Cd3MgS2Se2 (Amm2), neutral S monovacancy (next to 4 Cd), supercell size: 32 atoms by r2SCAN+rVV10 => calculated maximum gap around the Fermi energy 1.973 eV, calculated E_gap (HOMO-LUMO) 1.973 eV
Sn2Ge3SiN8 (R3m), neutral Sn-on-Ge antisite, 28-atom cell by r2SCAN+D3(BJ) => calculated maximum gap around the Fermi energy 1.876 eV, calculated E_gap (HOMO-LUMO) 1.876 eV
Ge8SSe7 (Pm), I substituting for Se (site 3 of 5), 1 in 14 by vdW-DF3-opt2 => calculated maximum gap around the Fermi energy 0.669 eV, calculated E_gap (HOMO-LUMO) 0.000 eV
BaCuSr (P1), Zn at the Cu position (site 2 of 2), substitution level 1/12 by r2SCANh (remark: doubtful) => calculated maximum gap around the Fermi energy 0.431 eV, calculated E_gap (HOMO-LUMO) 0.431 eV, total magnetization of the cell 3 Bohr magnetons
AlGa2N3 (C2221), neutral Ga monovacancy (site 1 of 2), supercell size: 48 atoms by HSE06 => calculated maximum gap around the Fermi energy 1.670 eV, calculated E_gap (HOMO-LUMO) 1.253 eV, total magnetization of the cell 3 Bohr magnetons, highest spin magnetic moment among all atomic sites 0.559 Bohr magnetons; vs expt.: AlGa2N3 (alloy, P63mc): band gap 4.09 eV (film, photoluminescence peak)
Ga6In18SbSe23 (P31m) by r2SCAN+D3(BJ) => calculated maximum gap around the Fermi energy 0.491 eV, calculated E_gap (HOMO-LUMO) 0.000 eV
zinc molybdate (P2/c), Na at the Mo position, substitution level 1/4 by PBEsol (remark: doubtful: the cell isn't fully relaxed) => calculated maximum gap around the Fermi energy 1.631 eV, calculated E_gap (HOMO-LUMO) 0.000 eV; vs expt.: undoped ZnMoO4 (wolframite, P2/c): band gap 3.22 eV
Cs2MoOBr5 (I4mm), F substituting for O, 1 in 4 by SCAN0 (remark: doubtful: the run may have ended in a false, metastable or unconverged electronic or spin state) => calculated maximum gap around the Fermi energy 2.535 eV, calculated E_gap (HOMO-LUMO) 2.535 eV, highest spin magnetic moment among all atomic sites 1.768 Bohr magnetons
FInO4W (C2/m), S at the O position (site 1 of 3), substitution level 1/16 by optB88-vdW => calculated maximum gap around the Fermi energy 3.031 eV, calculated E_gap (HOMO-LUMO) 3.031 eV
CaF6NaY (P3) by HSE06 => calculated maximum gap around the Fermi energy 9.813 eV, calculated E_gap (HOMO-LUMO) 9.813 eV
Al3B2InP6 (P1) by HSE06 => calculated maximum gap around the Fermi energy 1.261 eV, calculated E_gap (HOMO-LUMO) 1.261 eV
BeN2OSr3 (P4/mmm), neutral Be monovacancy, supercell size: 28 atoms by LDA (remark: doubtful: the moment doesn't fit the electron count, so bands are partly filled on this k-mesh) => calculated maximum gap around the Fermi energy 0.868 eV, calculated E_gap (HOMO-LUMO) 0.000 eV